Calculated properties

[HSE] CrHO2 (Cc), neutral O self-interstitial (O_i), 32-site supercell, all Δμ = 0 relative to the elemental phases (remark: doubtful: it includes the strain energy of another functional's geometry): defect formation enthalpy ΔH_f = 3.34 eV
[GGA-PBEsol] Ga5NAs4 (Imm2), neutral As vacancy (site 2 of 2), 30-atom cell, from the pure elements: defect formation enthalpy ΔH_f = 2.51 eV
[r2SCAN+D3(BJ)] rutile-type silica: computed energy gap = 6.64 eV; vs experimental value: optical gap = 8.75 eV (single crystal, 290 K, optical absorption threshold)
[PET-MAD-S 1.6 (machine-learned potential)] IrRh2Al8 (P1), neutral Al vacancy (site 6 of 8), 33-atom cell, from the pure elements: defect formation enthalpy ΔH_f = 1.06 eV
[HSE] Pd2Sr2Zn3 (C2/m), neutral Zn-site vacancy (V_Zn) (4-fold site), 28-site supercell, all Δμ = 0 relative to the elemental phases (remark: doubtful: it includes the strain energy of another functional's geometry): defect formation enthalpy ΔH_f = 1.45 eV
[PBEsol+DMFT] Nb3V2C2N3 (P3m1), Ta substituting for Nb (site 1 of 3), 1 in 12: maximum long-time d-shell magnetic moment in the paramagnetic phase = 0.242 μ_B, largest instantaneous d-electron local moment = 1.736 μ_B
[HSE] LaCrSe3 (Pnma), (010) surface, 7.9 Å film: electron affinity (EA) = 4.32 eV
[EAM (force field)] Cu3PdTa6 (Amm2): isotropic shear modulus μ (Hill approximation) = 43.90 GPa, Young's modulus E in the Hill approximation = 118.9 GPa, maximum phonon frequency at Γ (simulation cell) = 196.2 1/cm, formation energy referenced to the I4/mmm phases of Ta3Pd2 and Ta3Cu2 = 1.039 meV atom⁻¹, Poisson's ratio from the Hill-averaged bulk and shear moduli = 0.354, longitudinal wave velocity of the polycrystalline aggregate = 3.712 km s⁻¹
[HSE] RhTi2 (001) (Cmcm), 6.5 Å thin film: density of states N(E) averaged over approximately E_F ± 0.2 eV = 0.874 states/eV per atom
[GGA-PBEsol] Zr6MnBi2 (P-62m): formation energy = -0.36 eV atom⁻¹
[r²SCAN] C3N5Ti8 (P-1), neutral N-site vacancy (V_N) (site 1 of 3), 32-atom supercell: mean outward NN displacement Δr around the defect = 0.061 Å, largest displacement of a host atom = 0.072 Å
[HSE] LiGeBiTe3 (P3m1), (11-20) surface, 6.4 Å film: average nearest-neighbour interatomic distance = 2.744 Å, separation of the film's two opposite outermost atomic planes = 4.369 Å, shortest interatomic distance = 2.532 Å
[r2SCAN+SOC] Y6GaAs2Se3 (C2/m), neutral As-on-Se antisite (site 1 of 2), 36-atom cell, from the pure elements (remark: doubtful: it includes the strain energy of another functional's geometry): defect formation enthalpy ΔH_f = 0.63 eV
[GGA-PBEsol] Ir6MoTa5 (Pm): average volume per atom = 15.5 Å3/atom
[GGA-PBEsol] Hf3N2Sn (P6_3/mmc), neutral antisite Sn on the Hf sublattice (Sn_Hf) (6-fold site), 36-site supercell, all Δμ = 0 relative to the elemental phases: defect formation enthalpy ΔH_f = 6.66 eV
[GGA-PBEsol] Fe2CoGe (F-43m): formation energy = -0.19 eV atom⁻¹